Simulation summary

Cu2ZnSnS4 (Pmn21), at 300 K / r2SCAN / a-axis lattice thermal conductivity 9.5 W/m·K / lattice thermal conductivity κ_l in the b direction 8.3 W/m·K / lattice part of the thermal conductivity along c 9.2 W/m·K [experiment: Cu2ZnSnS4 (I-4): thermal conductivity = 5.1 W/(m K) (single crystal, 295 K, 3-omega method)]
LiMn4O8 (P2_12_12_1, orthorhombic), at 600 kelvin / r²SCAN+U / lattice contribution to the thermal conductivity 6.2 W/m·K / lattice contribution to thermal conductivity in the isotopically pure limit 6.3 W/m·K / lattice thermal conductivity κ_L for 100 nm grains 4.2 W/m·K / phonon thermal diffusivity D_ph 1.7 mm²/s / heat capacity at constant volume (C_v) 3.58 MJ/(m³ K) / C_v-weighted anharmonic phonon linewidth as % of frequency 2.2